Calculated properties

We ran DFT-LDA on orthorhombic GaAlAs2(1 1 0) (No. 31) (film thickness 10.8 Å) and found that its electron affinity is 4.1 eV.

When monoclinic Te8S(1 0 0) (No. 5) (film thickness 3.7 Å) is calculated with DFT (PBEsol), the electron affinity is 4.0 eV.

When the (110) surface of zinc-blende ZnSe (F-43m) (12.0 Å film) is calculated with BLYP+D3(BJ), the electron affinity is 3.7 eV. Experiment gives the (110) surface of ZnSe (F-43m) an electron affinity of 4.12 eV ((110) face, photoemission ionisation energy minus band gap).

When monoclinic BaPI(0 1 0) (No. 9) (film thickness 7.6 Å) is calculated with DFT (PBE) (remark: doubtful: the cells may differ in a second way, such as a distortion that only some of them made, so their differences needn't come from the stated change), the electron affinity is 3.8 eV.